First-principles data

OFR2 gives HfW3C2As2 in P3m1 (on the lattice of HfTa3C2As2) an average DOS within approximately ±0.2 eV of the Fermi level of 0.491 states/eV per atom.
rVV10 predicts that SnHfS<sub>3</sub>Te in P3m1, trigonal (on the lattice of TiSnS3Te) has an average DOS within approximately ±0.2 eV of the Fermi level of 0.473 states/eV per atom.
LAK gives Sc<sub>2</sub>AsTe in R-3m, rhombohedral an average DOS within approximately ±0.2 eV of the Fermi level of 0.479 states/eV per atom and a mean Fermi speed of 4.559 10⁵ m/s.
GGA-PBEsol predicts that NaS<sub>2</sub>F<sub>2</sub> in C2/m, monoclinic has an average DOS within approximately ±0.2 eV of the Fermi level of 0.082 states/eV per atom, a G<sub>H</sub> of 15.87 GPa, a modulus of elasticity (Hill average) of 40.23 GPa, an isotropic Poisson ratio (VRH) of 0.268, a longitudinal sound velocity v<sub>l</sub> (polycrystalline) of 4.438 km s⁻¹ and a speed of sound (shear waves, polycrystal) of 2.500 km s⁻¹.
WC gives InGaPSb in R3m an average DOS within approximately ±0.2 eV of the Fermi level of 0.142 states/eV per atom.
revTPSS gives Ru<sub>2</sub>Sc<sub>3</sub>Mg in P4/mmm, tetragonal an average DOS within approximately ±0.2 eV of the Fermi level of 0.606 states/eV per atom.
r²SCAN predicts that VP<sub>2</sub> in C2/m, monoclinic (-1.6% uniaxial strain along [001]) has an average DOS within approximately ±0.2 eV of the Fermi level of 0.121 states/eV per atom, a strain energy of 3.614 meV per atom and an applied uniaxial stress (σ > 0 for tension) of -5.376 GPa.
GGA-PBEsol gives TaNb<sub>3</sub> in Fm-3m, cubic an average DOS within approximately ±0.2 eV of the Fermi level of 1.441 states/eV per atom, a mean Fermi speed of 5.341 10⁵ m/s, a direction-averaged Drude plasma frequency of 9.125 eV and a ρ<sub>0λ</sub> averaged over transport directions of 3.975 10⁻¹⁶ Ω m².
HSE gives TiZnBi in I4/mmm an average DOS within approximately ±0.2 eV of the Fermi level of 0.414 states/eV per atom, a G<sub>H</sub> of 48.94 GPa, a modulus of elasticity (Hill average) of 120.2 GPa, an elastic stiffness c11 of 132.6 GPa, an elastic stiffness c12 of 51.20 GPa and an elastic stiffness c13 of 40.73 GPa.
GGA-PBEsol gives In<sub>3</sub>SbTe<sub>2</sub> in Immm, orthorhombic (on the lattice of Sc3SbTe2) an average DOS within approximately ±0.2 eV of the Fermi level of 0.258 states/eV per atom.
r²SCAN predicts that MoHf<sub>2</sub> in I4/mmm, tetragonal (on the lattice of Nb2Mo) has an average DOS within approximately ±0.2 eV of the Fermi level of 1.250 states/eV per atom, a mean Fermi speed of 3.778 10⁵ m/s, a direction-averaged Drude plasma frequency of 5.927 eV, a bare in-plane plasma frequency ω<sub>p</sub>,ab of 6.456 eV, a Drude plasma frequency for light polarized along c of 4.694 eV and a ρ<sub>0λ</sub> averaged over transport directions of 6.409 10⁻¹⁶ Ω m².
LDA gives Ga<sub>2</sub>Cu<sub>2</sub>S<sub>5</sub> in P-3m1, trigonal (on the lattice of Mn2Ga2S5) (remark: doubtful) an average DOS within approximately ±0.2 eV of the Fermi level of 0.490 states/eV per atom.
PBEsol+D3(BJ) gives AlZn<sub>2</sub>Cd<sub>3</sub> in Cmmm, orthorhombic an average DOS within approximately ±0.2 eV of the Fermi level of 0.297 states/eV per atom.
r2SCAN+D3(BJ)+SOC gives Hf2NbSe6 in R-3 an average DOS within approximately ±0.2 eV of the Fermi level of 0.478 states/eV per atom.
r²SCAN predicts that VNbB<sub>2</sub> in Amm2, orthorhombic has an average DOS within approximately ±0.2 eV of the Fermi level of 0.278 states/eV per atom, a mean Fermi speed of 4.433 10⁵ m/s, a direction-averaged Drude plasma frequency of 4.174 eV and a ρ<sub>0λ</sub> averaged over transport directions of 14.42 10⁻¹⁶ Ω m².
GGA-PBEsol gives CuSi in Immm, orthorhombic (at 5 GPa) an average DOS within approximately ±0.2 eV of the Fermi level of 0.252 states/eV per atom and a mean Fermi speed of 8.288 10⁵ m/s.
r²SCAN predicts that Ga<sub>3</sub>Ni<sub>2</sub>Ru in P4/mmm, tetragonal has an average DOS within approximately ±0.2 eV of the Fermi level of 0.349 states/eV per atom.
GGA-PBEsol predicts that Zn<sub>2</sub>PdBaSi in I4mm, tetragonal (+1.5% shear strain between [110] and [001]) has an average DOS within approximately ±0.2 eV of the Fermi level of 0.462 states/eV per atom, a strain energy of 0.487 meV per atom and a shearing stress of 0.539 GPa.
HSE predicts that Co<sub>2</sub>BaGeP in I4mm, tetragonal has an average DOS within approximately ±0.2 eV of the Fermi level of 0.297 states/eV per atom.
GGA-PBEsol gives PtMn<sub>3</sub> in Pm-3m, cubic (+3% biaxial strain in the (110) plane, other dimensions held) (remark: doubtful) an average DOS within approximately ±0.2 eV of the Fermi level of 0.641 states/eV per atom, a mean Fermi speed of 3.684 10⁵ m/s, a spin polarization near the Fermi level of -14.86 %, a maximum spin magnetic moment on a single atom of 2.730 Bohr magnetons, a strain energy of -127.1 meV per atom and a half-trace of the in-plane stress tensor (compression negative) of 5.231 GPa. As measured, PtMn3 (Pm-3m) has an ordered moment of 3 μB (for Mn, give or take 0.3, at 77 K, by neutron diffraction, on a powder).
GGA-PBEsol gives NbAsS in Immm, orthorhombic (on the lattice of NbPS) an average DOS within approximately ±0.2 eV of the Fermi level of 0.644 states/eV per atom.
vdW-DF3-opt2 gives Ti<sub>2</sub>TaC<sub>2</sub>N in P3m1, trigonal an average DOS within approximately ±0.2 eV of the Fermi level of 0.348 states/eV per atom.
optPBE-vdW predicts that ZrPdGeSi in Pmn21 has an average DOS within approximately ±0.2 eV of the Fermi level of 0.329 states/eV per atom.
v2-sregTM gives CuAl2-type NiZr<sub>2</sub> (+2.25% uniaxial strain along [110]) an average DOS within approximately ±0.2 eV of the Fermi level of 1.026 states/eV per atom.